First-principles data

CdHgSeTe [R3m] (under biaxial strain of +3% in the (0001) plane, other dimensions fixed) was studied in HSE12, where its calculated band gap equals 0.4 eV.
Ga3AsN2 [I-4m2] was studied in hybrid DFT (HSE06), where its calculated band gap equals 0.0 eV.
Within hybrid DFT (HSE06), Ge3Si3C2 [Pmm2] (at 1.5 GPa) is found to have a calculated band gap of 0.3 eV.
HfN [P6$_{3}$/mmc] (in the unit cell of NbN) was studied in DFT (LDA), where its calculated band gap equals 0.0 eV. Measurements on unstrained HfN (Fm-3m) find a band gap of 0 eV (a metal, no gap).
Within HISS, CGaMn$_{4}$ [I422] (remark: not the ground state; doubtful) is found to have a calculated band gap of 0.0 eV.
Within hybrid DFT (HSE06), As$_{2}$GaIn$_{3}$N$_{2}$ [Amm2] is found to have a calculated band gap of 0.0 eV.
CoLaY [Immm] (pressure: 2 GPa) was studied in hybrid DFT (HSE06), where its calculated band gap equals 0.0 eV.
Within HSEsol, S$_{2}$Te [R$\bar{3}$m] ([11$\bar{2}$0] axis strained by +3.6%, remaining dimensions unchanged) is found to have a calculated band gap of 0.4 eV.